DFT results

AuAlSTe (space group R3m) by DFT (PBE) → formation energy -0.35 eV/atom
ordered In2Te2.5S0.5 (space group Cm) by SevenNet-l3i5+D3(BJ) (machine-learned potential) → formation energy -0.31 eV/atom
lithium indium aluminum selenide (Li2InAlSe4) (space group I-4) by PET-MAD-S 1.6 (machine-learned potential) → formation energy -1.16 eV/atom
BiTeI (bismuth telluride iodide) (space group P63mc) by r2SCAN+D3(BJ) → formation energy -0.53 eV/atom; vs experiment: BiTeI (P3m1): formation enthalpy = -82.58 kJ/mol (298 K, EMF data of Aliev and Babanly 2008)